Mn2FeGe [Ama2] was studied in DFT-PBE, where its magnetic moment per atom equals 1.2 μB/atom. Within WC, CaCoNiAs2 (100) [I-4m2] (t_film = 6.0 Å) (remark: doubtful) is found to have a magnetic moment per atom of 0.0 μB/atom. Within PW91, Fe2RhCo (110) [P4/mmm] (t_film = 4.1 Å) is found to have a magnetic moment per atom of 2.2 μB/atom. Fe2Co (010) [Fmmm] (t_film = 9.9 Å) was studied in DFT-PBEsol, where its magnetic moment per atom equals 2.3 μB/atom. MnPdGe [P-62m] was studied in DFT-PBEsol, where its magnetic moment per atom equals 1.1 μB/atom. As measured, it has a saturation moment per atom of 1.167 μB (powder, 6 K, saturation magnetization). Within PBEsol+U, a (11-20)-oriented film of NaCrSe2 (slab thickness of about 8 Å, indexed in the ordered cell, Na atoms nearest the surface replaced with Ag) is found to have a magnetic moment per atom of 0.8 μB/atom. Within DFT-PBEsol, HfMnGe (10-10) [P-62m] (t_film = 5.7 Å) is found to have a magnetic moment per atom of 0.7 μB/atom. Heusler MnRh2Ge (110) [Fm-3m] (t_film = 8.5 Å) was studied in DFT-PBEsol, where its magnetic moment per atom equals 1.1 μB/atom.